DFT results

calcium metatantalate (No. 136), (100) biaxial strain, ε = +1.6% by DFT (PBE) => calculated band gap 2.56 eV [lab value: unstrained CaTa2O6 (phase not stated): band gap 4.0 eV]
KMgScN2 (P-4m2), +0.8% uniaxial strain along [001] by PBE+rVV10L => calculated band gap 1.41 eV
Sn4Ge4Se7Te (No. 6), +3% axial strain in the [100] direction by DFT (LDA) => calculated band gap 0.66 eV
InAl2N3 (No. 156), at the lattice parameters of GaAl2N3 by HSE06@PBE => calculated band gap 2.66 eV
MnHfSi (Cmcm) by DFT (PBEsol) => calculated band gap 0.00 eV
La2PbHfO6 (No. 148), at a pressure of 1.5 GPa by DFT (PBE) => calculated band gap 2.30 eV
SiGe3 (No. 160) by hybrid DFT (HSE06) => calculated band gap 0.98 eV
Mo3RuPt2Si3 (No. 156), at the lattice parameters of Mo3RuNi2Si3 by WC => calculated band gap 0.00 eV
MgCd2Te3 (No. 156), (0001) biaxial strain, ε = +2% by DFT (PBE) => calculated band gap 0.98 eV
MgCuO2 (No. 129) by DFT (PBE) => calculated band gap 0.00 eV
rock salt caesium fluoride by PBEsol+D3 => calculated band gap 5.45 eV [lab value: band gap 10.0 eV]
MgZnSSe (No. 156), (0001) biaxial strain, ε = +3% by GW (G₀W₀@PBE) => calculated band gap 2.66 eV
BaSrZr2O6 (No. 38) by PBE0@PBE => calculated band gap 5.80 eV
Sn2SSe (No. 25), (001) biaxial strain, ε = +1% by DFT (PBE) => calculated band gap 0.00 eV
SnSiO4 (No. 3) by vdW-DF-cx => calculated band gap 2.74 eV
SnSi3C2Ge2 (No. 6), under +1.2% shear between [001] and [010] by GFN1-xTB (tight binding) (remark: doubtful: it relaxed to a cell whose proportions differ from the given one's by over 8%) => calculated band gap 0.00 eV
germanium(II) sulfide, two-dimensional crystal, biaxial strain ε∥ = -0.75% by RPBE => calculated band gap 1.77 eV
MgZnO2 (P-4m2), -2% biaxial strain in the (001) plane by GW (G₀W₀@PBE) => calculated band gap 3.87 eV [lab value: MgZnO2 (alloy, P63mc): band gap 4.5 eV (film)]
InAgBr2 (No. 160), at a pressure of 2 GPa by DFT (PBEsol) => calculated band gap 0.85 eV
YSc2In2N5 (No. 44) by AM05 => calculated band gap 0.92 eV
vanadium monotelluride (No. 63) by hybrid DFT (HSE06) => calculated band gap 0.35 eV
TiMoPt2Ni2 (No. 12), (001) biaxial strain, ε = +1% by DFT (PBE) => calculated band gap 0.00 eV
HgCdSe2 (No. 156), at a pressure of 4 GPa by hybrid DFT (HSE06) => calculated band gap 0.34 eV
perovskite magnesium metagermanate (No. 62), (001) biaxial strain, ε = -0.5% by LAK => calculated band gap 4.13 eV [lab value: unstrained MgGeO3 (Pbca): optical gap 5.68 eV (polycrystal, 295 K, diffuse reflectance)]
α-moly disilicide, +0.8% axial strain in the [110] direction by PBEsol+SOC => calculated band gap 0.00 eV
GeSb2Se2Te2, two-dimensional crystal by HSE06@PBE => calculated band gap 0.86 eV
CSi7 (No. 6) by optB88-vdW => calculated band gap 0.00 eV
BaSnTi2O6 (No. 123) by DFT (PBE) => calculated band gap 1.44 eV
Mg3ZnO4 (P4/mmm), -4.5% uniaxial strain along [001], other dimensions held by HSE06@PBE => calculated band gap 5.33 eV
Ge5Si3 (P3m1), +1.5% biaxial strain in the (0001) plane by HSE06@PBE => calculated band gap 0.68 eV
CsBa (No. 12), +0.5% axial strain in the [010] direction by DFT (PBEsol) => calculated band gap 0.00 eV
potassium niobium oxide (No. 221), (110) biaxial strain, ε = -2.25% by DFT (PBEsol) => calculated band gap 1.44 eV